HSE gives NaGaSi2N4 (No. 82) a calculated least direct gap of 4.64 eV, a calculated band gap with spin-orbit coupling of 4.12 eV, a density of 4.03 g/cm³ and an energy above competing phases of 160 meV/atom.
HSE gives Cs3Al11O18 (No. 11) a calculated least direct gap of 5.07 eV.
HSE predicts that Yb3Ga2As2S2 (No. 166) has a calculated least direct gap of 1.27 eV.
HSE predicts that ZnBe3Se4 (I-42m) has a calculated least direct gap of 3.54 eV and a calculated band gap with spin-orbit coupling of 3.39 eV.
HSE predicts that tellurium(VI) oxide (TeO3) (No. 167) has a calculated least direct gap of 2.95 eV and a calculated band gap with spin-orbit coupling of 2.94 eV. Experimentally, it has a band gap of 3.1 eV (reanalysis of a published diffuse reflectance spectrum).
HSE gives ordered Mg0.5Hg0.5O (No. 166) a calculated least direct gap of 3.76 eV, a density of 7.94 g/cm³ and an energy above competing phases of 16 meV/atom.
HSE gives KYCd2S4 (No. 160) a calculated least direct gap of 2.97 eV and a calculated band gap with spin-orbit coupling of 2.94 eV.
r²SCAN predicts that Ba2LuBO2N2 (No. 12) has a calculated least direct gap of 3.31 eV.
HSE predicts that ordered Sn0.5Si0.5O2 (No. 141) has a calculated least direct gap of 4.33 eV, a calculated band gap with spin-orbit coupling of 4.33 eV, a density of 5.54 g/cm³ and an energy above competing phases of 176 meV/atom.
HSE gives Rb2LiVSe4 (No. 70) a calculated least direct gap of 2.07 eV and a calculated band gap with spin-orbit coupling of 2.06 eV.
HSE gives Mg4CrN4Se (I-4) a calculated least direct gap of 2.97 eV.
HSE predicts that Si4C4F (No. 164) has a calculated least direct gap of 3.22 eV.